Calculated properties

Calculations on InP (P42/mnm) with Vashishta (force field) yield a volume of 28 Å³/atom. Experiment gives InP (F-43m) a volume of 25.41 Å³/atom (diffraction).
With r2SCAN+SOC, we obtain for a neutral Sb vacancy in Ca2Pd3Sb2 (C2/m) (calculated in a cell of 28 atoms) a density of states within about 0.4 eV of the Fermi level of 0.377 states/eV per atom.
Calculations on substitutional Sn on the Fe site in Rb2LiFeF6 (Fm-3m) (site fraction 1/4) with DD-PBE0 yield a computed gap between filled and empty levels of 0.000 eV, a net spin moment of the cell of 14 μB and a largest spin moment on one atom of 4.234 μB.
With DFT (PBEsol), we obtain for KIrS2 (R-3m) an elastic constant C13 of 43.37 GPa, an elastic constant C33 of 84.53 GPa, an elastic constant C44 of 36.43 GPa, a Poisson's ratio (Hill average) of 0.261, a longitudinal speed of sound in a polycrystal of 4.621 km/s and a transverse speed of sound in a polycrystal of 2.627 km/s.
Calculations on substitutional Ag on the Au site in Ca4AuGa3 (Pmm2) (site fraction 1/4) with SevenNet-l3i5 (machine-learned potential) (remark: doubtful: it relaxed to a cell whose proportions differ from the given one's by over 8%) yield a substitution energy of 1.1 eV.
With hybrid DFT (HSE06), we obtain for a nanosheet of ordered MoSe0.5Te1.5 (C2/m) (1-layer) (remark: doubtful) an electron affinity of 3.6 eV.
Calculations on substitutional I on the Se site (site 2 of 3) in Y3CuSiSe7 (P63) (site fraction 1/14) with SOGGA (remark: doubtful) yield a net spin moment of the cell of 0.373 μB and a largest spin moment on one atom of 0.069 μB.
With DFT (LDA), we obtain for the (001) surface of LaZn2In (Pmma) (23.0 Å film) a computed band gap of 0.0 eV.
Calculations on ordered KTa0.75Nb0.25O3 (Im-3m) with vdW-DF-C09 yield a computed widest gap near the Fermi level of 1.822 eV and a computed gap between filled and empty levels of 1.822 eV.
With DFT (r2SCAN), we obtain for the (001) surface of CaGaAl2 (Pnma) (5.6 Å film) (remark: doubtful) a density of states within about 0.2 eV of the Fermi level of 0.428 states/eV per atom.
Calculations on Sr2IrZn (R3m) with DFT (LDA) yield a density of states within about 0.4 eV of the Fermi level of 0.584 states/eV per atom.
With DFT (PBEsol), we obtain for Cs2Mg2KTlTe4 (Cm) (remark: doubtful) a mean electron effective mass of 0.40 m_e.
Calculations on Ca3PtGa3Sn2 (P31m) with HSEsol yield a density of states within about 0.4 eV of the Fermi level of 0.300 states/eV per atom.
Calculations on UCu2Si2 (I4/mmm) with DFT (PBEsol) yield a lattice constant a of 3.899 Å, a lattice constant c of 9.939 Å, a density of 9.260 g/cm³, a mean distance to the nearest neighbour of 2.472 Å and a shortest distance between two atoms of 2.328 Å. In experiments on it, a = 3.984, c = 9.946 Å (ThCr2Si2 type).
With BEEF-vdW, we obtain for Hf4CuZn3 (P4/mmm) a density of states within about 0.2 eV of the Fermi level of 0.787 states/eV per atom.
With PET-OMat-S (machine-learned potential), we obtain for substitutional Pb on the In site (site 2 of 7) in In7P6As (R3m) (site fraction 1/21) a substitution energy of 1.2 eV.
With DFT (PBEsol), we obtain for substitutional Sn on the vanadium site in Sr2VN3 (C2/c) (site fraction 1/4) a substitution energy of 5.6 eV.
With DFT (r2SCAN), we obtain for Cs2MgSnTe4 (I-42m) a lattice constant a of 9.282 Å and a lattice constant c of 7.491 Å.
Calculations on a thin (100)-oriented layer of YPd2Au8 (thickness t ≈ 7 Å (ordered-cell indices)) with rev-vdW-DF2 (remark: doubtful) yield a density of states within about 0.2 eV of the Fermi level of 0.434 states/eV per atom.
Calculations on substitutional La on the Y site in YPd7 (Fm-3m) (site fraction 1/4) with hybrid DFT (HSE06) yield a density of states within about 0.4 eV of the Fermi level of 0.724 states/eV per atom.
Calculations on a neutral Pd antisite on the Ru site in RuPt4Pd3 (I4/mmm) (calculated in a cell of 32 atoms) with DFT (r2SCAN) yield a mean outward shift of the defect site's first shell of neighbours of 0.025 Å and a largest shift of a host atom of 0.035 Å.
With DFT (LDA), we obtain for NiZn5 (Amm2) a density of states within about 0.4 eV of the Fermi level of 0.310 states/eV per atom.
Calculations on substitutional Ca on the Y site in thortveitite-type YPS (site fraction 1/6) with PET-OMat-S (machine-learned potential) yield a substitution energy of 3.2 eV.
Calculations on the (11-20) face of Sc2O (P-3m1) (6.4 Å thin film) with vdW-DF3-opt1 yield a work function of 3.3 eV.